First-principles data

Within r2SCAN meta-GGA, NbTaSe5 [P1, #1] is found to have a density ρ of 5.899 g/cm3, a ⟨dNN⟩ of 2.518 Å, a lattice parameter a of 8.991 Å, a unit cell dimension b of 9.003 Å, a unit-cell parameter c of 9.258 Å and an avg. 1NN shell distance (Se site) of 2.617 Å.
ordered Hf0.375Ti0.625N [Pmmm, #47] (ε_[100] = +0.8%, uniaxial) was studied in DFT (PBE), where its atomic volume equals 11 A^3/atom.
Within DFT (PBE), PtCs2Cl6 [Fm-3m, #225] (remark: without LO-TO splitting) is found to have a maximum zone-center phonon frequency (no LO-TO splitting) of 317 1/cm. When PtCs2Cl6 (Fm-3m) is measured, the highest zone-centre phonon is 335 cm⁻¹ (powder, Raman).
Within PBE+U, CrAgO2 [C2/m, #12] is found to have a computed Eg of 1.8 eV. As measured, CrAgO2 (R-3m) has a band gap of 1.68 eV.
TiZrHfN3 [P3m1, #156] was studied in SCAN (remark: doubtful: it includes the strain energy of another functional's geometry), where its enthalpy of formation equals -2.0 eV/atom.
ReTiSi [P-62m, #189] (+3% [0001] uniaxial strain, lateral dimensions fixed) was studied in r2SCAN meta-GGA (remark: without LO-TO splitting), where its maximum zone-center phonon frequency (no LO-TO splitting) equals 465 1/cm.
Mg3P2 [Pn-3m, #224] was studied in r2SCAN meta-GGA, where its density ρ equals 2.093 g/cm3, its ⟨dNN⟩ equals 2.590 Å, its lattice parameter a equals 5.982 Å and its avg. NN distance at the Mg site (4 neighbors) equals 2.590 Å. Experimentally, it has a = 5.92 Å (diffraction). Experimentally, Mg3P2 (anti-Mn2O3 type, Ia-3) has a density of 2.06 g/cm³ (298 K).
Within mBJ, Mg4GeSiO8 [P3m1] is found to have a computed Eg of 6.4 eV.
AlGa6N7 [C2/m, #12] was studied in DFT (PBE), where its enthalpy of formation equals -0.1 eV/atom.
Within rev-vdW-DF2, MgCuS2 [P4mm] (remark: doubtful) is found to have a N(E) within ~0.4 eV of EF of 0.317 states/eV per atom.
Within r2SCAN meta-GGA, MnCrO4 [Cmcm, #63] is found to have a magnetic moment of 0.8 Bohr magnetons per atom. Measurements on Mn0.5Cr0.5O2 (alloy, orthorhombically distorted rutile, CaCl2 type, Pnnm) find a saturation moment per atom of 0.107 μB.
Ti3O5 [C2/m, #12] (+1% (100) biaxial strain) was studied in r2SCAN meta-GGA, where its lattice parameter a equals 9.639 Å, its unit cell dimension b equals 3.869 Å, its unit-cell parameter c equals 9.418 Å, its density ρ equals 4.230 g/cm3, its ⟨dNN⟩ equals 1.951 Å and its shortest center-to-vertex distance in the O coordination polyhedron equals 1.887 Å. In the lab, Ti3O5 (beta, monoclinic, C2/m) shows a = 9.753, b = 3.8, c = 9.444 Å (X-ray powder diffraction, on the paper's own axes). In the lab, unstrained Ti3O5 (high-temperature monoclinic (anosovite-like), C2/m) shows a density of 4.11 g/cm³ (298 K, X-ray density, metastable at room temperature).
AlTiPr2O6 [R-3, #148] (ε_[0001] = +0.5%, uniaxial) was studied in DFT (PBE), where its maximum site-projected spin moment equals 2.136 Bohr magnetons.
Pb4PtRh [Cmme, #67] (ε_[100] = +1%, uniaxial) was studied in DFT (PBE), where its computed Eg equals 0.0 eV.
Within DFT (PBEsol), Si3CGe2 [P3m1, #156] (-1% (10-10) biaxial strain) is found to have an atomic volume of 17 A^3/atom.
Within DFT (PBEsol), beta-Si3N4 (-2.4% biaxial strain in (0001), no Poisson relaxation) is found to have a lowest zone-centre optic mode frequency (negative when imaginary) of 155.1 1/cm and an average ε∞ of 4.266. In experiments on unstrained Si3N4 (P63/m), the electronic permittivity is 4.
half-Heusler PtScSb was studied in SevenNet-l3i5 (machine-learned potential), where its G_VRH equals 35.62 GPa, its polycrystalline Young's modulus (Hill) equals 95.38 GPa, its elastic stiffness coefficient c11 equals 145.0 GPa, its elastic stiffness coefficient c12 equals 75.43 GPa, its elastic stiffness coefficient c44 equals 36.21 GPa and its Poisson's ratio (Voigt–Reuss–Hill average) equals 0.339.
Within DFT (PBE), CdPbF4 [P4/mmm, #123] is found to have an enthalpy of formation of -2.3 eV/atom.
VIr3O6 [R3, #146] was studied in CHGNet 0.3.0 (machine-learned potential), where its G_VRH equals 39.07 GPa, its polycrystalline Young's modulus (Hill) equals 109.4 GPa, its elastic stiffness coefficient c11 equals 284.8 GPa, its elastic stiffness coefficient c12 equals 224.2 GPa, its elastic stiffness coefficient c13 equals 164.5 GPa and its elastic stiffness coefficient c33 equals 162.6 GPa.
Within MACE-MPA-0 (machine-learned potential), Ti2NiSi6 [Immm] is found to have a B0 of 125 GPa.
Within vdW-DF-cx, ordered In0.5Ga0.5As [R-3m, #166] (using the InGaSb2 cell parameters) is found to have a N(E) within ~0.2 eV of EF of 0.744 states/eV per atom.
Within DFT (PBE), ZrAu2BaSe4 [Imm2, #44] is found to have a N(E) within ~0.2 eV of EF of 0.200 states/eV per atom.
Fe2BiTiO6 [R3, #146] was studied in DFT (PBEsol) (remark: not the ground state), where its lattice parameter a equals 5.291 Å, its unit-cell parameter c equals 14.18 Å, its density ρ equals 6.729 g/cm3, its ⟨dNN⟩ equals 1.977 Å, its shortest center-to-vertex distance in the Fe coordination polyhedron equals 1.946 Å and its longest center-to-vertex distance in the Fe coordination polyhedron equals 2.184 Å.
In2Cd3 [P-3m1, #164] was studied in PET-OMAD-S (machine-learned potential) (remark: without LO-TO splitting), where its maximum zone-center phonon frequency (no LO-TO splitting) equals 128 1/cm.